Within PBEsol, the perovskite compound KTaO3 (epitaxial (001) film, -1% in-plane biaxial strain, P4mm symmetry, axes apc ≤ bpc) (remark: not checked against measurements) is found to have a unit-cell dimension a of 3.947 Å, a b-axis length of 3.947 Å, a lattice constant c of 4.013 Å, a volume per formula unit of 62.51 Å3 and an average cation–anion–cation bond angle between linked octahedra of 177.3 deg.

Within r2SCAN, Ba2BiSb2 (Immm, orthorhombic) (cell setting with a < b < c) (remark: without dispersion, so weakly bound layers or chains may lie too far apart) is found to have a unit cell dimension a of 4.802 Å, a cell length b of 7.674 Å and a lattice constant c of 10.127 Å. In experiments on it, a = 4.803, b = 7.688, c = 9.9 Å (293 K, diffraction, on the paper's own axes).

Gd-doped layered hexagonal GaN (16.7% of cation sites, layers held flat) (0% biaxial strain relative to the wurtzite phase's (0001) plane, one Ga40Gd8N48 SQS cell) was studied in r2SCAN (remark: not checked against measurements), where its a-axis length equals 3.298 Å and its c equals 5.291 Å.

LaAu (Cmcm) (axes a < c < b) was studied in RPBE, where its unit cell dimension a equals 4.051 Å, its cell length b equals 11.653 Å and its lattice constant c equals 4.910 Å. In the lab, it shows a = 3.95, b = 11.2, c = 4.78 Å (on the paper's own axes).

wurtzite GaN doped with 8.33% Lu on the cation sites ((0001) thin film under +3% biaxial strain, one quasirandom Ga44Lu4N48 supercell) was studied in LDA (remark: not checked against measurements), where its a-axis length equals 3.291 Å and its c equals 5.068 Å.

Within HSE06, wurtzite Al0.75Sc0.25N with Si on 8.33% of the cation sites and C on 8.33% of the anion sites (σ = 0, single SQS configuration, Al32Sc12Si4C4N44) (remark: not checked against measurements) is found to have an a-axis length of 3.225 Å and a c of 4.974 Å.

Within HSE06, wurtzite-structure Zn0.67Mg0.33O with 12.5% cation-site occupancy by gallium and 6.25% charge-compensating metal-site vacancies (σ = 0, single SQS configuration, Zn23Mg16Ga6O48) (remark: not checked against measurements) is found to have an a-axis length of 3.261 Å and a c of 5.120 Å.

La-substituted polar orthorhombic HfO2 with La on 6.25% of cation sites and 1.56% of the O sites vacant to compensate it ((111) thin film under +1% biaxial strain, one quasirandom Hf30La2O63 supercell) was studied in PBEsol (remark: not checked against measurements), where its a-axis length equals 5.278 Å, its b-axis lattice constant equals 5.066 Å and its c equals 5.107 Å.

Within r2SCAN, wurtzite Al0.67Sc0.33N doped with 16.7% B on the cation sites ((0001) thin film under -2% biaxial strain, one quasirandom Al24Sc16B8N48 supercell) (remark: not checked against measurements) is found to have an a-axis length of 3.156 Å and a c of 4.970 Å.

Within PBEsol, rutile TiO2 ((001) film strained 50% of the way to the lattice of MoO2, space group I-4, the ideal rutile cell's axes a ≤ b) (remark: not checked against measurements) is found to have a unit-cell dimension a of 4.719 Å, a b-axis length of 4.719 Å, a lattice constant c of 2.902 Å and a volume per formula unit of 32.31 Å3.

La- and F-doped o-ZrO2 (Pca2₁), La on 6.25% of cation sites and F on 3.12% of anion sites (σ = 0, single SQS configuration, Zr30La2O62F2) was studied in HSE06 (remark: not checked against measurements), where its a-axis length equals 5.311 Å, its b-axis lattice constant equals 5.100 Å and its c equals 5.130 Å.

anatase TiO2 with 1 V for Ti and 1 N for O in 8 formula units (lowest arrangement found, stress-free, space group Cm, the ideal anatase cell's axes a ≤ b) was studied in r²SCAN+rVV10 (remark: not checked against measurements), where its unit-cell dimension a equals 3.756 Å, its b-axis length equals 3.820 Å, its lattice constant c equals 9.422 Å, its volume per formula unit equals 33.80 Å3 and its largest cell-angle deviation Δθ_max from 90° equals 0.4 deg.